DFT results

crystal & space group & system & theory & remark & result & measured \\
\hline
CrB-type tantalum monoboride & - & Ti_{Ta} center, 1-in-14 replacement & r2SCAN+SOC & - & density of states within about 0.4 eV of the Fermi level 0.173 states/eV per atom & - \\
Sr8Cu7Pd & P-6m2 & two widely spaced dopants & AM05 & doubtful: it includes the strain energy of another functional's geometry & interaction energy of the pair (negative for attraction) 0.075 eV & - \\
ScTaC2 & Pmmn & V_{Ta}^0 center, supercell of 32 atoms & vdW-DF-cx & - & density of states within about 0.4 eV of the Fermi level 0.309 states/eV per atom & - \\
tetradymite-type Bi2Se2Te & - & - & HSE06+D3(BJ) & - & computed widest gap near the Fermi level 1.140 eV; computed gap between filled and empty levels 1.140 eV & Bi2Se2Te (alloy, R-3m): band gap = 0.25 eV (ARPES at 10-80 K) \\
Ti2TaGe & P4/mmm & (110) surface, 11.7 Å film & HSE & - & density of states within about 0.2 eV of the Fermi level 0.558 states/eV per atom & - \\
cesium uranyl tetrachloride & C2/m & V_{O}^0 center, supercell of 36 atoms & GGA-PBEsol & - & mean outward shift of the defect site's first shell of neighbours 0.355 Å; largest shift of a host atom 0.362 Å & - \\
CaNi4Sb2 & I4/mcm & - & r²SCAN & - & volume 16 Å³/atom & - \\
PtNiCu2 & I-4m2 & - & PET-OMat-S (machine-learned potential) & - & elastic constant C44 91.78 GPa; Poisson's ratio (Hill average) 0.346 & - \\
V5GaGe2 & C2/c & Vac_{V}^0 center (6-fold site), supercell of 32 atoms & HSE & - & density of states within about 0.4 eV of the Fermi level 0.547 states/eV per atom & - \\
TiN & Pm-3m & - & LDA & - & density of states within about 0.4 eV of the Fermi level 0.819 states/eV per atom & - \\
CsVMo2O8 & P-3m1 & (10-10) surface, 9.8 Å film & HSE & - & ionization energy 6.0 eV & - \\
(11-20)-oriented ordered Hf1.5Ti0.5BiP surface & P3m1 & 9.4 Å thin film & r²SCAN & - & work function 4.2 eV & - \\